DFT results

PET-OMat-S (machine-learned potential) gives ZrPdSi₃ [P2/m, no. 10] a ΔEf of -0.5 eV/atom. EAM (force field) predicts that TaMo₁₅ [Pm-3m, no. 221] (biaxially strained by +0.5% in the (001) plane) has an average volume per atom of 16 Å³/atom. N12 gives Al₆BAs₇ [R3m, no. 160] a calculated smallest valence-to-conduction band gap at the same k-point of 0.358 eV. DFT (PBEsol) predicts that W3MoO12 [Pmmm] (+1.6% biaxial strain in the (010) plane, other dimensions held) has a ΔE vs. the undeformed cell of 11.29 meV atom⁻¹ and an average in-plane stress (tensile positive) of 8.329 GPa. DFT (r2SCAN) gives La₂BiAs [P4/mmm, no. 123] an average volume per atom of 33 Å³/atom. r2SCAN+D3(BJ) gives Xe [Im-3m, no. 229] an absorption edge at α = 10 μm⁻¹ of 7.654 eV, a spectral reflectance at 589 nm of 4.536 %, an optical constant n at 589 nm of 1.541, a k at 589 nm of 0.000, an optical constant n at 193 nm of 1.787 and a k at 193 nm of 0.000. As measured, Xe (solid, Fm-3m) has a refractive index of 1.485 (at 589 nm, 80 K). hybrid DFT (HSE06) gives K₂ScInO₄ [P-6m2, no. 187] (biaxially strained by -1% in the (0001) plane) a lattice strain Δd/d0 of the (0001) planes of 0.436 %. MS1 gives CaH₂Te₂ [P-3m1, no. 164] an effective mass of electrons of 0.53 m_e. DFT (PBEsol) gives K3SbO4 [Imm2] a harmonic mean of the directional hole effective masses of 3.156 m_e. DFT (r2SCAN) predicts that RuCo₂NiAl₂ [P3m1, no. 156] (P = 2.5 GPa) has a net magnetization of 0.4 Bohr magnetons per atom. DFT (PBEsol) predicts that KRb5Cu2Br4 [C2/m] (on the lattice of KRb5Au2Br4) has a calculated band gap of 2.2 eV. DFT (r2SCAN) gives ScVIr₆ [P4/mmm, no. 123] (shear strain of +1.5% between the [100] and [001] directions) an average distance from each atom to its closest neighbor of 2.674 Å, a smallest first-neighbour distance of scandium of 2.747 Å and a longest Sc–X distance (X = first-shell neighbor) of 2.804 Å. r2SCAN+D3(BJ) predicts that C6Al2Cl10N2S4 [P-1] (at 1 GPa) has a harmonic mean of the directional hole effective masses of 3.033 m_e. hybrid DFT (HSE06) gives InGa₃As₂P₂ [Pmm2, no. 25] a calculated band gap of 1.5 eV. TM gives SrCo₂SiGe [I4mm, no. 107] an average volume per atom of 16 Å³/atom. WC gives LuScP₂ [R-3m, no. 166] a DOS near EF (about ±0.2 eV) of 0.128 states/eV per atom. hybrid DFT (HSE06) gives SrCuSeF [P4/nmm, no. 129] (with the lattice vectors of SrCuSF) an effective mass of electrons of 0.31 m_e. DFT (r2SCAN) predicts that RbPrTe₂ [R-3m, no. 166] has an average volume per atom of 40 Å³/atom. DFT (r2SCAN) predicts that Mg₃Pb₄S₇ [R-3m, no. 166] (P = 3 GPa) has a dilatation ΔV/V of -4.159 %. SevenNet-0 (machine-learned potential) gives Hf₂Nb₃AlN₆ [Amm2, no. 38] a ΔEf of -1.2 eV/atom. DFT (PBEsol) predicts that PbCd4Se5 [Imm2] has a harmonic mean of the directional hole effective masses of 2.308 m_e. DFT (LDA) predicts that Bi2O2Se [I4/mmm] (+1.5% shear strain between [001] and [100]) has an effective mass of electrons of 0.17 m_e. When unstrained Bi2O2Se (body-centred tetragonal, I4/mmm) is measured, the electron mass is 0.14 m_e (single crystal, in the basal plane, 10 K, ARPES). DD-r2SCANH gives CrSiO₃ [Pmma, no. 51] (remark: not the ground state) a largest atomic spin magnetic moment of 3.742 μ_B. DFT (r2SCAN) gives Y₆HgIn₅ [Cmmm, no. 65] a ΔEf of -0.6 eV/atom. PBEsol+DMFT predicts that B19 TiAu [Pmma] (+1.5% uniaxial strain along [010]) has a calculated band gap of 0.0 eV. WC predicts that Rh3Ni3Ru2Al8 [P4/mmm] has a DOS near EF (about ±0.4 eV) of 0.352 states/eV per atom. AM05 gives In₂SeS [P2/m, no. 10] a harmonic mean of the directional hole effective masses of 0.392 m_e. DFT (LDA) predicts that MnFe₃Al₂ [Cmmm, no. 65] has a DOS near EF (about ±0.2 eV) of 1.083 states/eV per atom, a spin polarization near EF of 41.09 % and a largest atomic spin magnetic moment of 1.458 μ_B. mBEEF predicts that Zr₆WPd [I4/mmm, no. 139] (with the lattice vectors of Nb₆WPd) has a DOS near EF (about ±0.2 eV) of 1.132 states/eV per atom. SevenNet-l3i5 (machine-learned potential) gives RbCu4Bi3 [P4/mmm] a C44 of 13.82 GPa and a Poisson's ratio νH in the Hill approximation of 0.347. DFT (LDA) gives TiRe₂S₄Se₂ [P3m1, no. 156] (P = 1 GPa) a DOS near EF (about ±0.2 eV) of 0.601 states/eV per atom. hybrid DFT (HSE06) gives SnO2 [Pbca] (remark: doubtful: it includes the strain energy of another functional's geometry) a ΔEf of -1.7 eV/atom. Experiment gives SnO2 (cassiterite, P42/mnm) a formation enthalpy of -580.8 kJ/mol (298.15 K).